Compound & Symmetry & System & Theory & Remark & Result & lab value \\
\hline
Sn4S5Se3 & Cm & Cm chemical order, 54% hetero-pairs & DFT-LDA & doubtful: it includes the strain energy of another functional's geometry & heat of formation -0.44 eV/atom & - \\
Bi4YLaLi6 & P2/m & - & GGA-PBE & - & cell volume per atom 23.7 A^3/atom & - \\
cubic tungsten(VI) oxide & - & (001) in-plane biaxial strain of +1.5% & PET-OMat-S (machine-learned potential) & without LO-TO splitting & highest Γ-point phonon frequency 632 cm^-1 & - \\
Ba2ZrSnO6 & P4/mmm & - & r²SCAN & - & heat of formation -3.09 eV/atom & - \\
RuNiSi2 & P21 & - & GGA-PBEsol & - & heat of formation -0.68 eV/atom & - \\
barium hafnium sulfide & P4mm & - & B3LYP & - & computed electronic band gap 1.88 eV & - \\
Zn3Mg2O5 & Imm2 & - & GGA-PBEsol & - & heat of formation -1.97 eV/atom & - \\
Ti3ZrN4 & R-3m & (0001) in-plane biaxial strain of +1.5% & GGA-PBE & - & computed electronic band gap 0.00 eV & - \\
SnSrRb2Br6 & P2_1/c & - & SevenNet-0 (machine-learned potential) & - & cell volume per atom 39.4 A^3/atom & - \\
infinite-layer SrCuO2 & P4/mmm & - & MACE-MPA-0 (machine-learned potential) & - & heat of formation -1.85 eV/atom & - \\
GaBiTe3 & - & isolated sheet & r²SCAN+D3(BJ) & - & computed electronic band gap 0.20 eV & - \\
HfVCN & I-4m2 & - & GGA-PBEsol & - & density of states within about 0.2 eV of the Fermi energy 0.437 states/eV per atom & - \\
Ge5Si9 & Cm & under +3.6% shear between [001] and [010] & PET-MAD-S 1.6 (machine-learned potential) & - & E_strained − E_unstrained 5.365 meV atom⁻¹; shearing stress 2.201 GPa & - \\
WTa5N6 & Cm & - & PET-OMAD-S (machine-learned potential) & - & G_VRH 175.1 GPa; Young's modulus (Voigt–Reuss–Hill average) 441.4 GPa & - \\
BAl5As6 & Pmm2 & - & GFN1-xTB (tight binding) & - & min. optical phonon freq. at Γ (imag. as negative) 35.83 cm^-1 & - \\
SnTiS4 & P-3m1 & (0001) in-plane biaxial strain of -0.8% & PBE+D3(BJ) & without LO-TO splitting & highest Γ-point phonon frequency 378 cm^-1 & - \\
yttrium niobate & P2_1 & uniaxial [001] strain of +2.25% & HSE06@PBE & - & computed electronic band gap 4.74 eV & unstrained YNbO4 (C2/c): optical gap = 4.4 eV (luminescence excitation spectrum) \\
zirconium germanate & I-4m2 & - & GGA-PBE & - & electron effective mass 0.63 m_0 & - \\
GaInSTe & Pm & (001) in-plane biaxial strain of +1.6% & GW (G₀W₀@PBE) & - & computed lowest direct bandgap 1.629 eV & - \\
MoW3S6Te2 & Pm & - & PBE+D3(BJ) & - & bulk modulus 58 GPa & - \\
ReW3 & Immm & uniaxial [001] strain of +1.5% & EAM (force field) & - & cell volume per atom 15.2 A^3/atom & - \\
MoTi4W3Si8 & Pm & (010) in-plane biaxial strain of +0.8% & GGA-PBEsol & - & cell volume per atom 14.3 A^3/atom & - \\
LuTlTe2 & R-3m & at the lattice parameters of TlSbTe2 & GGA-PBE & - & mean NN distance 3.179 angstrom; average Lu-site bond length (6 nearest neighbors) 3.077 angstrom & - \\
B2Nb2SO7 & Cm & -2% biaxial strain in the (010) plane & revTPSS & - & computed lowest direct bandgap 1.268 eV & - \\
CoW & P-6m2 & - & SCAN & - & density of states within about 0.2 eV of the Fermi energy 0.871 states/eV per atom; mean Fermi velocity ⟨vF⟩ 3.970 10⁵ m/s; spin polarization near EF -17.07 %; maximum site-projected spin moment 1.065 μ_B & - \\
YCs2AsSe & P-6m2 & biaxially strained by +2% in the (0001) plane, cell otherwise fixed & PBE0 & doubtful: the step to a band edge, which was taken from another method's bands, may not hold here & computed lowest direct bandgap 1.199 eV & - \\
Cd3SSeTe & P3m1 & biaxially strained by +3% in the (0001) plane, cell otherwise fixed & PBEsol0 & - & computed electronic band gap 1.16 eV & - \\
PbGe3O8 & Cmmm & - & r²SCAN+rVV10 & - & computed electronic band gap 1.11 eV & - \\
NaLaTi2O6 & I-42m & -1.2% biaxial strain in the (001) plane & HSE & - & computed lowest direct bandgap 3.609 eV & - \\
PdFeHf & P-62c & - & GGA-PBE & - & heat of formation -0.25 eV/atom & - \\
ideal β-cristobalite germania & - & - & HSEsol & - & computed electronic band gap 4.56 eV & GeO2 (rutile, P42/mnm): band gap = 4.68 eV (10 K, optical absorption) \\
NbTiN2 & P4/mmm & - & r²SCAN & doubtful: it includes the strain energy of another functional's geometry & heat of formation -1.46 eV/atom & - \\